Formula & Symmetry & Case & Functional & Remark & Result & expt. \\
\hline
one added water molecule (whole or as two hydroxyls) in amorphous In-Ga oxide (In:Ga = 3:1) & - & charge 0, as two hydroxyls, with O bonded to In at 2.15 Å, In at 2.24 Å, In at 2.39 Å, and O bonded to In at 2.24 Å, In at 2.27 Å & r²SCAN & a learned potential made the glass & highest defect-mode frequency in the harmonic, fixed-host approximation 3696 1/cm; mean QTAIM charge of those O atoms -1.29 e & - \\
2H-tungsten diselenide & P6$_{3}$/mmc & Nb incorporated on the W sublattice neighboring N incorporated on the Se sublattice, 2H polytype, at the measured lattice, charge 0, Cs symmetry, local vibrational mode: the 3rd highest of 3 & GGA-PBEsol & - & ω$_{harm}$ 565 1/cm & - \\
Ir/Ir(111), single adatom at a B-type step with alternating Ir and Sn edge atoms & - & - & transition-state theory on RPBE with r2SCAN+rVV10's prefactor & the same calculation in r2SCAN+rVV10 missed its lab check on barriers; the adatom is metastable, as it's lower once it enters or rearranges the surface; the added element's arrangement is assumed & hopping rate per path along the step edge, at its foot, at 25 °C 0.088 s⁻¹; hopping rate per path along the step edge, at its foot, at 100 °C 43 s⁻¹; hopping rate per path along the step edge, at its foot, at 250 °C 50000 s⁻¹; hopping rate per path along the step edge, at its foot, at 400 °C 2.5e+06 s⁻¹ & - \\
PH3 adsorbed on bare monoclinic ZrO2(-111) & - & coverage 0.75 per nm², intact & r2SCAN+rVV10 & - & net charge of the adsorbed species by Bader partitioning 0.07 e; vacuum level shift upon adsorption -0.45 eV & - \\
Pt$_{2}$Ga & Pmma & relaxed using the r2SCAN functional, b the shortest axis and a the longest & HSE & - & a-axis ρ₀λ figure of merit in the constant-mean-free-path approximation 56.5 ×10⁻¹⁶ Ω m²; resistivity–mean free path product for transport along b, constant-λ approximation 42.8 ×10⁻¹⁶ Ω m²; ρλ along the c axis at constant λ 86.2 ×10⁻¹⁶ Ω m²; resistivity-mean free path product ρλ in the constant-λ approximation (from the orientationally averaged conductivity) 57.0 ×10⁻¹⁶ Ω m² & - \\
second intermediate in the aqueous cleavage of the Si-Si bond of Si(SiH3)2(OH)-SiH3 (a cluster model of silicon) by NH2O⁻ & - & 3 further explicit waters, etchant at 1 mol/L, associative path; at this point: with the bond broken and a new group on the center & ωB97M-V/SMD//B3LYP-D4 & - & IAO partial charge of the central Si 1.01 e; q$_{IAO}$(leaving Si) -0.23 e & - \\
wurtzite aluminum nitride & P6$_{3}$mc & interstitial C, charge 0, spin 1, about Cs symmetry, nucleus: N with 4 Al at 1.88 to 1.92 Å, 2.9 Å from the atom with the most spin & PBEsol on HSE06 geometries & the ground state is unsure & isotropic hyperfine parameter A$_{iso}$ of ¹⁴N 7.69 MHz; axial part b of the ¹⁴N hyperfine interaction (A∥ = a$_{iso}$ + 2b) 1.14 MHz; e²Qq/h (¹⁴N) 0.13 MHz; local spin population from Voronoi analysis 0.049 electrons & - \\
wurtzite gallium nitride & P6$_{3}$mc & Rh incorporated on the Ga sublattice, BTE-RTA, T = 300 K, q = +2, n$_{def}$ = 1e20 cm⁻³, carrier-phonon scattering not included & r2SCAN + T-matrix and Boltzmann transport & this method missed its lab check on dopants that give free carriers; the defect's scattering is probably a little low & ν at 50% cumulative κ$_{L}$ 2.0 THz; phonon MFP Λ at κ$_{cum}$/κ$_{L}$ = 50% 990 nm & - \\
low-density a-InGaZnO$_{4}$ model with ρ = 4.75 g·cm⁻³ & - & Ga atom (neighbours O at 1.79, 1.82, 1.83 and 1.96 Å; nearest metal Zn at 3.17 Å; 2.59 Å from the defect) at interstitial H (charge +1; as a hydroxyl; nearest metals Zn at 2.5 Å, In at 2.6 Å, Ga at 2.6 Å, Zn at 2.6 Å and Zn at 2.8 Å) & r2SCAN ΔSCF & not checked against measurements; a learned potential made the glass; includes a lasting rearrangement of the glass; without the cell's charged background, about 0.2 eV higher per unit of positive charge & gallium 2p core-level binding energy minus its mean value in the film without defects -0.09 eV & - \\
Rh(acac)2 + H → Rh(acac) + H(acac) (all species adsorbed on Rh(111)) & - & Hacac: acetylacetone (enol), acac: acetylacetonate & rev-vdW-DF2 & this method missed its lab check; only an estimate, as no saddle converged & activation energy E$_{a}$ (reference: reactants adsorbed separately) 1.64 eV & - \\
bixbyite indium oxide & Ia$\bar{3}$ & Ni incorporated on the In sublattice, 1 × 10²⁰ cm⁻³ defects in the +1 charge state on S$_{6}$ indium sites, excluding phonon scattering by free carriers & r2SCAN + T-matrix and Boltzmann transport & this method missed its lab check on dopants that give free carriers; the defect's scattering is probably a little low; the change in the bonds probably reaches beyond the atoms calculated & thermal conductivity (lattice part, 200 K) 20.6 W/(m K); thermal conductivity (lattice part, 400 K) 9.16 W/(m K); thermal conductivity (lattice part, 600 K) 6.14 W/(m K) & - \\
gas-phase dissociative ionization e⁻ + Ru(OMe)3 → Ru(OMe)2⁺ + OCH3 + 2 e⁻ & - & - & r2SCAN-D4//ωB97X-D3(BJ) & not checked against measurements; a ground state's spin is unsure & thermodynamic threshold (T = 0 K) 10.52 eV & - \\
NbAu$_{2}$ & P6/mmm & - & r²SCAN & the lattice has imaginary phonons at 295 K in one or more functionals & lattice parameter a 4.662 Å; c-axis lattice parameter 2.743 Å & a = 4.63, c = 2.73 Å (diffraction) \\
W replacing one Si atom at a depth of 0.6 Å in Ni-terminated δ-Ni$_{2}$Si(100) & - & indices refer to a cell with b < a < c & rev-vdW-DF2 & - & z(W) − z(top atoms of clean surface) -1.14 Å; W offset from the lattice site 0.53 Å; nearest W–Ni separation 2.39 Å; nearest W–Si separation 2.90 Å; partial charge on W from Bader analysis 0.70 e; maximum host-atom displacement 0.20 Å & - \\
borosilicate glass (Si$_{30}$B$_{8}$O$_{72}$ model, Si:B = 15:4) & - & reaction B-O + HF → B-F + H-O of one molecule with one B-O bond, one typical site, d(B–O) = 1.36 Å, ∠B–O–Si = 125°, attacked B coordination 3 O, leaving O coordination 1 B + 1 Si & r2SCAN on r2SCAN+rVV10 geometries & not checked against measurements; the glass is a bond-switching model & ΔE(free molecule + empty glass → pre-reaction complex) -0.33 eV & - \\
interstitial Co impurity in hydrogenated silicon carbonitride dielectric (amorphous SiCN:H, [H] = 39 at.%) & - & net charge +2, Fermi energy at midgap, cell average over ground-state sites & r²SCAN & not checked against measurements; the glass is a bond-switching model; the glass settled further in some cells & heat of solution relative to bulk Co 4.20 eV; formation energy with μ_Co set to the energy of an isolated Co atom -0.43 eV & - \\
amorphous SiO$_{2}$ containing one OH for every six silicon atoms (simulated as Si$_{36}$O$_{75}$H$_{6}$) & - & reaction Si-O + H2 → Si-H + H-O of one molecule with one Si-O bond, breaking one 1.64 Å bond, chosen for its low saddle-point energy, between an attacked Si with 4 O ligands and a leaving O linking 2 Si at an angle of 120° & r2SCAN+rVV10 & barely checked against measurements; the glass is a bond-switching model; probably about 0.2 eV too low, to judge by coupled cluster on molecules & TS energy (relative to the isolated molecule and bare glass) 2.13 eV; ΔE‡ relative to the molecule's lowest minimum beside the bond 2.26 eV & - \\
gallium arsenide & F$\bar{4}$3m & sheared along [11$\bar{2}$] on (111), cell otherwise free to relax & r²SCAN & - & true shear stress at a shear strain of 1.4% 0.53 GPa; true shear stress at a shear strain of 3.5% 1.31 GPa; true shear stress at a shear strain of 7% 2.45 GPa; true shear stress at a shear strain of 10.5% 3.43 GPa; true shear stress at a shear strain of 14% 4.26 GPa; true shear stress at a shear strain of 17.5% 4.94 GPa & - \\
4H-silicon carbide & - & Si vacancy neighboring a C antisite on the Si site, 4H polytype, charge -2, spin 1, on the hexagonal site of Si and the quasi-cubic site of Si, about C1 symmetry, nucleus: C with 1 C at 1.57 Å and 2 Si at 1.89 Å, with the most spin & r2SCAN on HSE06 geometries & - & local spin population from Voronoi analysis 0.715 electrons & - \\
the gas-phase reaction TiH4 + NH3 → TiH3(NH2) + H2 & - & - & CCSD(T)//PBE0-D3(BJ) & not checked against measurements; the reactants first form a complex; the barrier from the reactants' complex may be much higher & H$_{TS}$ − ΣH(separated reactants) at 298 K, one step -40.6 kJ/mol & - \\
thermal atomic layer deposition of TaSi$_{2}$ from TaCl$_{5}$, followed by SiHCl$_{3}$ and then H$_{2}$, on the Si-terminated TaSi$_{2}$(10$\bar{1}$2) surface & - & doses: 10 Pa for 2 s then 100 Pa for 10 s then 100 Pa for 10 s, with 5 s purges & a mean-field microkinetic model on r2SCAN+rVV10//rev-vdW-DF2 (worse than guessing on published processes) & this model missed its lab check; some by-products' volatility is assumed; saturation is unsure, as dense layers rebuild the surface; no growth of TaSi2; that may be false, as this functional puts deposition too far uphill; not yet steady & net Si loading per cycle at T = 100 °C -0.061 atoms/nm²; net Ta loading per cycle at T = 100 °C 0.00 atoms/nm² & - \\
the gas-phase silylation SiHCl3 + SiH2Cl2 → SiHCl2SiHCl2 + HCl & - & - & transition-state theory with Eckart tunneling on PW6B95-D3(BJ)//ωB97X-D3(BJ) & not checked against measurements & log10 of the bimolecular rate constant in cm³/(molecule·s) at 100 °C (high-pressure limit) -49.1; log10 of the bimolecular rate constant in cm³/(molecule·s) at 200 °C (high-pressure limit) -41.8; log10 of the bimolecular rate constant in cm³/(molecule·s) at 300 °C (high-pressure limit) -36.9; log10 of the bimolecular rate constant in cm³/(molecule·s) at 400 °C (high-pressure limit) -33.5 & - \\
magnesium- and tantalum-doped TiO$_{2}$ anatase (4 Mg and 8 Ta in place of titanium in 12 formula units) & - & lowest in energy of the arrangements tried, relaxed to σ$_{ij}$ = 0, P$\bar{1}$ space group, ideal anatase frame with a ≤ b, one domain, fixed-strain response at 0 K & DFT-LDA & the same calculation in r2SCAN+rVV10 missed its lab check & secant permittivity along b between ±1 MV/cm 22.5; induced dielectric polarization P$_{ind}$ (E ∥ b, 1 MV/cm) 1.90 μC/cm²; charged energy density for a b-axis field of 1 MV/cm 0.95 J/cm³ & - \\
PdCl⁻ + O dissociation channel of electron attachment to an isolated PdOCl molecule & - & - & CCSD(T)//ωB97X-D3(BJ) & not checked against measurements & thermodynamic threshold (T = 0 K) 0.50 eV & - \\
m-ZrO$_{2}$ (space group P21/c) with substitutional Nb at 3.12% of cation sites and N at 1.56% of anion sites & - & zero external stress, random alloy modelled by one Zr$_{31}$NbO$_{63}$N SQS & r²SCAN & - & tr(ε^S)/3 (static, relative) 20.6; lowest eigenvalue of the clamped static dielectric tensor 16.7; second-largest principal static permittivity at constant strain 21.9; maximum principal value of the clamped static dielectric tensor (constant strain) 23.3 & - \\
gas-phase release of a singly charged chlorine cation from RuFCl$_{2}$⁺ to form RuFCl & - & - & ωB97M-V//ωB97X-D3(BJ) & not checked against measurements; a ground state's spin is unsure & energy change on dissociation at 0 K 5.31 eV & - \\
gaseous MoOF & - & name: fluorooxomolybdenum & ωB97M-V//ωB97X-D3(BJ) & - & ground-state 2S + 1 value 4 & - \\
the Cu adatom on fcc Cu(110) & - & in a larger cell of 160 sites, ideal cut & r²SCAN & this method missed its lab check & migration energy E$_{m}$ for motion along [$\bar{1}$10] 0.30 eV; E$_{m}$ (⊥ [$\bar{1}$10]) 0.35 eV & - \\
β-Si$_{3}$N$_{4}$(0001) covered with NH$_{2}$ (6.0 nm⁻²) and NH (6.0 nm⁻²) & - & gain peak (mostly the scissor of NH2 bonded to Si; the higher in wavenumber of 2 such) in the infrared difference spectrum (after less before, reacting groups only, field normal to the surface, 20 cm-1 line width) of the step N-MoF5* + NH3 → N-MoF4(NH2)* + HF (earlier: MoF6 binds at N-H and loses F as HF; one surface proton had also moved), slab model with a cell area of 1.5 nm² & r2SCAN+rVV10 & such values missed their lab check in r2SCAN+rVV10; the product may have lower forms & harmonic vibrational wavenumber ν̃ 1596 1/cm & - \\
gas-phase reaction GeCl3(OMe) → GeHCl3 + HCHO & - & - & PBE0-D3(BJ) & not checked against measurements & ΔH^‡(298 K), single step 282.5 kJ/mol; activation entropy ΔS‡ at T = 298 K and p = 1 bar for a single step -11 J/(mol K) & - \\
reaction Ru(MeCp)2* + H* → Ru(MeCp)* + MeCpH* on Ru(0001) & - & MeCpH: 1-methylcyclopentadiene & RPBE//rev-vdW-DF2 & this method puts whole depositions too far uphill & reaction energy with each species adsorbed separately -1.04 eV & - \\
V_O+H+F near the interface of amorphous HfO$_{2}$ on amorphous In$_{3}$GaZn$_{2}$O$_{8}$ & - & distance from interface 1 into the amorphous HfO$_{2}$: 0.1 Å & HISS & one site in one model; a lower structure may be missing; not checked against measurements & binding energy (positive if bound) relative to a free H atom and a free F atom (charge +2 before and after) 7.34 eV; binding energy (positive if bound) relative to a free H atom and a free F atom (Fermi level at the VBM of amorphous In3GaZn2O8) 7.34 eV; binding energy (positive if bound) relative to a free H atom and a free F atom (Fermi level at mid-gap of amorphous In3GaZn2O8) 7.34 eV; binding energy (positive if bound) relative to a free H atom and a free F atom (Fermi level at the CBM of amorphous In3GaZn2O8) 7.34 eV & - \\